Computed values

Within rSCAN, rhombohedral BiFeO3 (R3c) (+3% uniaxial strain along [0001]) (remark: not the ground state) is found to have a largest local magnetic moment (spin contribution) of 4.117 μ_B, a ΔE vs. the undeformed cell of 4.052 meV atom⁻¹ and an axial stress under uniaxial loading (tensile positive) of 3.614 GPa. In experiments on BiFeO3 (R3c), the ordered moment is 3.9 μB (for Fe, give or take 0.2, including the spin that spreads onto neighbouring oxygen, at 5 K, by inelastic neutron scattering, on a single crystal). Within DFT-PBE, Mn2Cd3Ga7 (C2/m) is found to have a largest local magnetic moment (spin contribution) of 1.530 μ_B. calcite-type VBO3 ((0001) in-plane biaxial strain of +0.5%) was studied in SCAN, where its largest local magnetic moment (spin contribution) equals 1.901 μ_B. Within DFT (LDA), MnSe (F-43m) (ferromagnetic (001) planes stacked antiferromagnetically) is found to have a largest local magnetic moment (spin contribution) of 3.671 μ_B and a ΔE vs. FM start of -349.9 meV per Mn atom. Within DFT-HSE06, Mn3InN (Pm-3m) is found to have a largest local magnetic moment (spin contribution) of 3.291 μ_B. Within DFT-PBEsol, rock-salt FeN (remark: not the ground state; doubtful) is found to have a largest local magnetic moment (spin contribution) of 2.016 μ_B. face-centered cubic Ni (ferromagnetic (111) planes stacked antiferromagnetically) was studied in WC, where its largest local magnetic moment (spin contribution) equals 0.238 μ_B. As measured, Ni (Fm-3m) has an ordered moment of 0.62 μB (for Ni, neutron scattering). Pr2O3 (P-3m1) was studied in HSE03, where its largest local magnetic moment (spin contribution) equals 1.892 μ_B. MnNBr (Cmmm) (pressurized to 6 GPa) was studied in DFT-HSE06, where its largest local magnetic moment (spin contribution) equals 3.259 μ_B. InCrF5 (Cmcm) was studied in PBE+U, where its largest local magnetic moment (spin contribution) equals 3.780 μ_B. Ba5SrMn6O18 (P-6m2) was studied in PBE+U, where its largest local magnetic moment (spin contribution) equals 3.020 μ_B. Within DFT (LDA), TaVO4 (P-42_1m) (ferromagnetic (100) planes stacked antiferromagnetically) is found to have a largest local magnetic moment (spin contribution) of 1.419 μ_B.